Computed values

Task: estimate the r2SCAN+D4 result for monoclinic Th2Te5 (C2/m, no. 12).
Answer: D_calc 7.70 g/cm^3, energy relative to competing phases -10 meV atom⁻¹ and Fermi-level density of states 0.18 per eV per atom

Q: What does Eliashberg theory (on r2SCAN's linear response, with PBEsol's spin-orbit correction) give for tetragonal Sr3CaAl2Ir2SbAsO6 (P4mm, no. 99)?
A: The clean-limit coherence length (r2SCAN, with any SOC correction) is 24 nm, the product λ⟨ω²⟩ of EPC constant and mean square phonon frequency in r2SCAN, with any SOC correction is 225 meV² and the ω_log (r2SCAN, with any SOC correction) is 7.0 meV.

Task: estimate the r²SCAN result for TiW2 (I4/mmm).
Answer: enthalpy of formation -0.03 eV per atom

Task: estimate the r²SCAN result for BaMg2BiSb (P2/m).
Answer: volume 33.4 Å³/atom

Q: What does r²SCAN give for the (11-24) surface of Ba2Sn (P63/mmc)?
A: The specific surface energy is 0.48 J m-2.

Task: estimate the r2SCAN+U result for monoclinic LaGdCuTiO6 (P2_1, no. 4).
Answer: D_calc 6.92 g/cm^3

Task: estimate the r²SCAN result for cubic PaCoGe (F-43m, no. 216) (temperature: 300).
Answer: lattice contribution to the thermal conductivity at room temperature, maximized over direction (Boltzmann equation, r2SCAN functional) 2.07 W/(m K), average lattice thermal conductivity κL at room temperature without isotope scattering (Boltzmann transport equation, r2SCAN) 2.08 W/(m K), four-phonon (4ph) share of scattering among the phonons responsible for heat transport at room temperature from the Peierls–Boltzmann equation in r2SCAN 10.0 %, thermal-conductivity-weighted median phonon mean free path at room temperature from r2SCAN BTE calculations 9.6 nm, phononic thermal conductivity κph parallel to the crystallographic a axis at room temperature from the BTE at the r2SCAN level 2.07 W/(m K) and lattice thermal conductivity along the b axis at room temperature (BTE, r2SCAN) 2.07 W/(m K)

Q: What does r2SCAN+rVV10 give for rhombohedral In3Te4 (R-3m, no. 166)?
A: The D_calc is 6.55 g/cm^3, the energy relative to competing phases is 23 meV atom⁻¹, the cohesion energy is 2.97 eV per atom and the Fermi-level density of states is 0.18 per eV per atom.

Task: estimate the r2SCAN, with a core hole result for monoclinic Ni2Pt3 (C2/m, no. 12) (element: Ni).
Answer: site-averaged nickel 2p3/2 XPS binding energy calculated with a core hole 851.77 eV and range of Ni 2p3/2 core-level binding energies across sites 0.00 eV

Task: estimate the r²SCAN result for orthorhombic Cs3VO4 (Pnma, no. 62).
Answer: D_calc 4.60 g/cm^3, energy relative to competing phases -139 meV atom⁻¹ and cohesion energy 4.62 eV per atom

Task: estimate the HSE result for monoclinic SiOF6 (Cm, no. 8).
Answer: computed band gap 6.17 eV

Q: What does r²SCAN give for the (201) face of orthorhombic LiCoO2 (Pnma, no. 62) (no spin)?
A: The specific surface energy is 1.92 J m-2.

Task: estimate the r²SCAN result for the (1-10) face of triclinic MgAl4Te7 (P1, no. 1).
Answer: specific surface energy 0.39 J m-2

Q: What does r2SCAN, from the Fermi surface give for hexagonal TiNi3 (P6_3/mmc, no. 194)?
A: The average plasma frequency is 2.25 eV.

Task: estimate the r2SCAN+rVV10 result for MgAl2GeSe2 (I-4m2).
Answer: bulk elastic modulus 59 GPa

Task: estimate the r²SCAN result for orthorhombic Lu2CrTh3O12 (Cmme, no. 67) (temperature: 300).
Answer: lattice contribution to the thermal conductivity at room temperature, maximized over direction (Boltzmann equation, r2SCAN functional) 7.14 W/(m K), average lattice thermal conductivity κL at room temperature without isotope scattering (Boltzmann transport equation, r2SCAN) 5.47 W/(m K), four-phonon (4ph) share of scattering among the phonons responsible for heat transport at room temperature from the Peierls–Boltzmann equation in r2SCAN 6.4 %, thermal-conductivity-weighted median phonon mean free path at room temperature from r2SCAN BTE calculations 12.8 nm, phononic thermal conductivity κph parallel to the crystallographic a axis at room temperature from the BTE at the r2SCAN level 6.84 W/(m K) and lattice thermal conductivity along the b axis at room temperature (BTE, r2SCAN) 7.14 W/(m K)

Task: estimate the DFT-LDA result for TiMo4N3 (I4/mmm).
Answer: bulk elastic modulus 335 GPa

Task: estimate the r2SCAN+D4 result for Tm2CdO2Cl4 (P-3m1).
Answer: volume 20.5 Å³/atom

Q: What does r²SCAN give for SrHfV2WO11 (Cc)?
A: The D_calc is 5.07 g/cm^3, the energy relative to competing phases is 18 meV atom⁻¹ and the cohesion energy is 6.43 eV per atom.

Task: estimate the r²SCAN result for tetragonal SiS2 (I-42d).
Answer: volume 22.4 Å³/atom
Measurements on it find a volume of 21.34 Å³/atom (diffraction).

Q: What does HSE give for CuNOF4 (C2/m)?
A: The computed band gap is 3.54 eV.

Task: estimate the r2SCAN+U result for monoclinic Ca2WO5 (P2_1, no. 4) (temperature: 300).
Answer: κph ∥ c (300 K, BTE, r2SCAN with Hubbard U) 2.16 W/(m K)

Task: estimate the r²SCAN result for tetragonal LiBTe2 (I-42d, no. 122).
Answer: net magnetic moment μ 0.00 Bohr magnetons per atom

Task: estimate the r²SCAN result for monoclinic Ca2WRe2O12 (C2/c, no. 15).
Answer: enthalpy of formation -2.39 eV per atom

Q: What does phonons alone in r2SCAN, at 300 K give for cubic LiNi4Be3 (Im-3m, no. 229) (spin-orbit: if heavy)?
A: The phonon contribution to the electrical resistivity at room temperature is 4.30 micro-ohm cm and the electronic mean free path ℓ at room temperature from r²SCAN, with any spin–orbit coupling correction included is 33.4 nm.

Task: estimate the r2SCAN+rVV10 result for Zn2AuInTe4 (Pc) (temperature: 300).
Answer: c-axis κ_lat at room temperature from first-principles Boltzmann transport (r²SCAN) 0.83 W/(m K)

Q: What does r²SCAN give for the (331) face of cubic CuIn8O8 (Fm-3m, no. 225)?
A: The specific surface energy is 0.72 J m-2.

Task: estimate the HSE result for Lu3ScSi4O14 (P2).
Answer: computed energy gap including spin-orbit interaction 6.56 eV, D_calc 5.55 g/cm^3 and energy relative to competing phases 2 meV atom⁻¹

Task: estimate the r2SCAN+rVV10 result for the (111) face of orthorhombic RbNbSe3 (P2_12_12_1, no. 19) (remark: perhaps lowered by a distortion).
Answer: specific surface energy 0.39 J m-2

Q: What does r²SCAN give for the (100) face of cubic Rh3In3Ge4 (Im-3m, no. 229)?
A: The specific surface energy is 1.15 J m-2.

Q: What does r²SCAN give for cubic Ag3TaTe4 (P-43m, no. 215)?
A: The volume is 33.5 Å³/atom.

Task: estimate the r2SCAN, of the electrons alone, at long wavelengths result for hexagonal SrB2O4 (P6_3/mcm, no. 193).
Answer: optical anisotropy Δn 0.046 and RI 1.476
Experimentally, SrB2O4 (Pbcn) has a refractive index of 1.65 (powder, at 589 nm, middle principal value, grain immersion).